Ca2SeTe(11-20) (space group R3m), 7.1 Å thick by HSE06@PBE => IP 5.4 eV
BeCl2 (space group P-3m1), sheet, 3 layers by PBEsol+D3(BJ) => IP 7.5 eV
wurtzite InAs(11-20) (space group P6_3mc), 4.4 Å thick by GGA-PBE => IP 5.3 eV; vs lab value: InAs (F-43m): ionisation energy 5.31 eV (photothreshold)
AlScO3 perovskite(001) (space group Pnma), 9.9 Å thick by MS2 => IP 6.5 eV
Zn4MnSe5(11-20) (space group R3m), 8.2 Å thick by AM05 => IP 5.0 eV
Hf2PS2Cl (space group Pm), atomically thin sheet, 2L by rev-vdW-DF2 (remark: doubtful) => IP 5.6 eV
Cu2O (space group Pn-3m), (111) surface, 4.8 Å film by LDA => IP 5.5 eV; vs lab value: ionisation energy 5.78 eV ((111) face, 90 K, 6 eV laser photoemission)
ZnCdS2(11-20) (space group P3m1), 5.9 Å thick by LDA => IP 6.2 eV
AgLiTe(110) (space group F-43m), 4.6 Å thick by GGA-PBEsol => IP 4.4 eV
LuRbOS(11-20) (space group R3m), 3.7 Å thick by HSE06@PBE => IP 5.6 eV
HfSnPt2S8, sheet by HSE => IP 6.9 eV
PbCl2-type ThS2(001) (space group Pnma), 12.8 Å thick by GGA-PBEsol => IP 5.2 eV